Simulation summary

crystal, symmetry, case, measured, method, remark, result
Li2CO3, P63/mcm, -, "Li2CO3 (C2/c): optical gap 7.5 eV (roughly, between 7.1 and 7.6 eV by the onset's assumed shape, at 295 K, by reflection electron energy loss spectroscopy)", HSE06 hybrid DFT, -, calculated largest energy gap near the Fermi level 5.870 eV; calculated gap between the highest occupied and lowest unoccupied levels 5.870 eV
CdZn3STe3, No. 6, "Br replacing Te (BrTe) (site 3 of 6), on 1 of 12 sublattice sites", -, HSE06 hybrid DFT, -, calculated largest energy gap near the Fermi level 1.253 eV; calculated gap between the highest occupied and lowest unoccupied levels 0.000 eV
SnGe2As4, No. 111, -, -, revPBE0, -, calculated largest energy gap near the Fermi level 1.260 eV; calculated gap between the highest occupied and lowest unoccupied levels 1.260 eV
Ge8SSe2Te5, Pm, "neutral Te-on-Se antisite (3-fold site), 32-atom cell", -, HSE06 hybrid DFT, -, calculated largest energy gap near the Fermi level 0.665 eV; calculated gap between the highest occupied and lowest unoccupied levels 0.665 eV
InGa5P6, No. 25, "neutral In on the Ga site (InGa) (site 2 of 3), supercell of 24 atoms", -, r2SCAN0, -, calculated largest energy gap near the Fermi level 2.957 eV; calculated gap between the highest occupied and lowest unoccupied levels 2.957 eV
4H-GeC, -, -, -, GW (G₀W₀@r2SCAN), -, calculated largest energy gap near the Fermi level 2.910 eV; calculated gap between the highest occupied and lowest unoccupied levels 2.910 eV
Pb6S4SeTe, Cm, "neutral Te-on-S antisite (site 2 of 4), 36-atom cell", -, DSH, -, calculated largest energy gap near the Fermi level 1.269 eV; calculated gap between the highest occupied and lowest unoccupied levels 1.269 eV
InAl5As5Sb, No. 6, "S replacing As (SAs) (site 2 of 5), on 1 of 20 sublattice sites", -, r2SCAN+rVV10, -, calculated largest energy gap near the Fermi level 1.144 eV; calculated gap between the highest occupied and lowest unoccupied levels 0.000 eV
CaTi2O4-type MgAl2O4, -, "Te replacing Al (TeAl), on 1 of 12 sublattice sites", -, HSE06 hybrid DFT, -, calculated largest energy gap near the Fermi level 1.983 eV; calculated gap between the highest occupied and lowest unoccupied levels 1.983 eV; M_tot per cell 1 μB
Al6P2As3Sb, No. 156, -, -, DD-RSH-CAM, -, calculated largest energy gap near the Fermi level 1.171 eV; calculated gap between the highest occupied and lowest unoccupied levels 1.171 eV
Sr3Bi2Se6, No. 166, "Sn replacing Bi (SnBi), on 1 of 6 sublattice sites", -, GGA-PBEsol, -, calculated largest energy gap near the Fermi level 0.262 eV; calculated gap between the highest occupied and lowest unoccupied levels 0.000 eV
Ga4Al2P3As3, No. 115, -, -, TM, -, calculated largest energy gap near the Fermi level 1.239 eV; calculated gap between the highest occupied and lowest unoccupied levels 1.239 eV
MgZn7O8, No. 12, "Cd replacing Zn (CdZn) (site 1 of 4), on 1 of 21 sublattice sites", -, GGA-PBEsol, -, calculated largest energy gap near the Fermi level 1.050 eV; calculated gap between the highest occupied and lowest unoccupied levels 1.050 eV
MgPb3Se2Te2, No. 160, -, -, HISS, -, calculated largest energy gap near the Fermi level 1.069 eV; calculated gap between the highest occupied and lowest unoccupied levels 1.069 eV
LiLa2FeO6, No. 148, "Pb replacing Fe (PbFe), on 1 of 4 sublattice sites", -, HSE06 hybrid DFT, not the ground state, calculated largest energy gap near the Fermi level 1.823 eV; calculated gap between the highest occupied and lowest unoccupied levels 0.171 eV; M_tot per cell 10 μB; maximum local spin moment 2.798 μB
BaGa2B2O7, No. 63, "In replacing Ga (InGa), on 1 of 4 sublattice sites", -, evGW0@r2SCAN, -, calculated largest energy gap near the Fermi level 6.356 eV; calculated gap between the highest occupied and lowest unoccupied levels 6.356 eV